With PET-OMAD-S (machine-learned potential), we obtain for TaWMoP3 (P-6, #174) (remark: without LO-TO splitting) a top optical phonon of 403 cm-1.
Calculations on TaWS4 (P-6m2, #187) (-1% biaxial strain in the (0001) plane) with DFT-PBE yield a density of states within about 0.2 eV of the Fermi level of 0.384 states/eV per atom.
Calculations on CdFeO2 (Pmmm, #47) with DFT-PBE yield a density of 6.898 g/cm³, a mean distance to the nearest neighbour of 2.292 Å, a lattice constant a of 3.165 Å, a lattice constant b of 3.316 Å, a lattice constant c of 4.593 Å and a mean distance from the Fe site to its 6 nearest neighbours of 2.294 Å.
With DFT-PBEsol, we obtain for scotlandite (lead sulphite) (+2.25% biaxial strain in the (010) plane, other dimensions held) a mean distance to the nearest neighbour of 1.749 Å, a shortest distance from O to its first shell of neighbours of 1.540 Å and a longest distance from O to its first shell of neighbours of 1.552 Å.
Calculations on ZrNi6Ge6 (P6/mmm, #191) with DFT-PBE yield a lattice constant a of 5.111 Å and a lattice constant c of 7.828 Å.
With SevenNet-l3i5 (machine-learned potential), we obtain for rutile titanium(IV) oxide (P4_2/mnm, #136) (-0.75% biaxial strain in the (001) plane) (remark: without LO-TO splitting) a top optical phonon of 769 cm-1. As measured, unstrained TiO2 (rutile, P42/mnm) has a highest zone-centre phonon of 826 cm⁻¹ (Raman).
With DFT-PBEsol, we obtain for Ta3W2C3Si2 (R3m) a density of 12.96 g/cm³, a mean distance to the nearest neighbour of 2.251 Å, a lattice constant a of 3.060 Å, a lattice constant c of 47.53 Å and a mean distance from the W site to its 3 nearest neighbours of 2.099 Å.
With DFT (LDA), we obtain for Hf2Ag (I4/mmm, #139) an energy of formation of -0.14 eV/atom.
With GFN1-xTB (tight binding), we obtain for fcc copper (at 1.5 GPa) a volume of 13.7 Å³/atom. Measurements on Cu (Fm-3m) at ambient pressure find a volume of 11.83 Å³/atom (diffraction).
Calculations on Sn3Ge (C2/m) (-0.75% uniaxial strain along [100]) with DFT-PBEsol yield a lattice constant a of 11.29 Å, a lattice constant b of 11.24 Å, a lattice constant c of 3.119 Å, a density of 7.191 g/cm³, a mean distance to the nearest neighbour of 2.796 Å and a shortest distance from Sn to its first shell of neighbours of 2.824 Å.
With AM05, we obtain for Sr3HfRuO7 (I4mm, #107) (remark: doubtful: the run may have ended in a false, metastable or unconverged electronic or spin state) a net moment of 0.00 μB/atom.
Calculations on O3-sodium cobalt oxide (at 20 GPa) with DFT-PBE yield a hole mass (harmonic mean over directions) of 3.466 m_e.
Calculations on Gd3Mn6Co5B4 (P6/mmm, #191) with PBE+U yield a volume of 12.6 Å³/atom.
Calculations on lead palladium oxide (PbPdO2) (Imma, #74) (-0.75% uniaxial strain along [001]) with DFT-PBE yield a longest distance from O to its first shell of neighbours of 2.060 Å and a mean transverse strain of 0.245 %.
Calculations on cesium hexabromoselenate(IV) (Cs2SeBr6) (Fm-3m, #225) with DFT (LDA) (remark: doubtful: it includes the strain energy of another functional's geometry) yield an energy of formation of -1.30 eV/atom.
Calculations on YSc2InN4 (I-4m2, #119) with GW (G0W0@PBE) yield a calculated smallest direct gap of 1.573 eV.